Calculated properties

crystal  space group  case  theory  remark  theoretical band gap [eV]  lab value
monoclinic C₄H₈N₂S₂  C2/c  at 2 GPa  rVV10  -  3.3  -
tetragonal Ba₂PH  P4/nmm  -  r2SCANh  -  1.5  -
Ir2ZnAl  Fm-3m  -  GAM  -  0.0  -
trigonal Pb₅SnS₅Te  P3m1  -  HSE06  -  0.4  -
cubic Rh₇Ag  Fm3̄m  +2.4% biaxial strain in the (001) plane, other dimensions held  r2SCAN  -  0.0  -
monoclinic Na₅InF₈  C2/m  on the lattice of Ag5InF8  HSE06  -  6.6  -
monoclinic C₁₂H₄Br₄O₂  P2₁/c  at 4 GPa  rVV10  -  0.7  -
monoclinic Se₃Te₂  Cc  -  HSE06+D3(BJ)  -  1.4  Te0.4Se0.6 (alloy, P3121): band gap 1.25 eV (film, transmittance and reflectance)
Ag3Cd2AsO6  C2/m  -  r2SCAN  -  0.4  -
orthorhombic silicon monotelluride (SiTe)  Cmc2₁  started as P21  M06  -  1.6  SiTe (amorphous): optical gap 1.24 eV (mobility edge to mobility edge transition, pump-probe reflectivity)
tetragonal Sr₂ScTaO₆  P4/mmm  -  HSE06  -  2.6  -
monoclinic LuInCl₆  C2/m  -  HSEsol  -  5.1  -
PbLi4P2  Cmmm  -  LDA  -  0.0  -
rhombohedral SrMg₂Ta₂O₈  R3m  on the lattice of SrMg2V2O8  r2SCAN  -  4.0  -
monoclinic NiRh₇Pd₂  C2  -0.8% biaxial strain in the (001) plane  HSE06  -  0.0  -
rhombohedral ScAsSeTe₂  R3̄m  on the lattice of ScSbSeTe2  HSE06+D3(BJ)  -  0.7  -
triclinic SnC₂N₂Se₂  P1̄  -  evGW0@r2SCAN  -  3.6  -
monoclinic TiV₆Mn₂  C2/m  -  HISS  -  0.0  -
rhombohedral W₄C₃  R3̄m  -  vdW-DF-cx  -  0.0  -
C4H7BrINTe2  Cc  +2% uniaxial strain along [001], other dimensions held  PBE0-1/3  doubtful: a control may not isolate what it is meant to, or may not be quite as described  4.0  -
tetragonal Mg₂AgAlTe₄  I4̄2m  -  vdW-DF3-opt2  -  1.6  -
monoclinic lead magnesium tungstate (Pb₂MgWO₆)  P2₁/c  -  r2SCAN  -  2.5  -
rhombohedral FePdSe₄  R3̄  -  PBEsol+DMFT  -  0.0  -
CdO  Fm-3m  -3% uniaxial strain along [001]  HSE06  doubtful  0.8  unstrained CdO (Fm-3m): optical gap 2.2 eV
tetragonal Fe₄CoGa₅  P4/mmm  -2% biaxial strain in the (001) plane  PBEsol  -  0.0  -
orthorhombic Y₄SnPTe₂  Imma  C2/m order with 62% unlike pairs  PBEsol  -  0.0  -
cubic CoFe₇  Fm3̄m  -  rVV10  -  0.0  -
C4H5BrN2O  P-1  -2% biaxial strain in the (001) plane  r2SCANh  -  4.9  -
hexagonal Pd₂BiTe  P6̄m2  +2.4% uniaxial strain along [1-100]  MS-PBEl  -  0.0  -
C5Br8F4N2O  C2/c  -  HSE06  -  4.0  -
tetragonal LiHg₂GaTe₄  I4̄2m  -  r2SCANh  -  1.3  -
monoclinic CuAgGeS₃  Cm  -2.25% biaxial strain in the (001) plane, other dimensions held  HSE06  -  0.8  -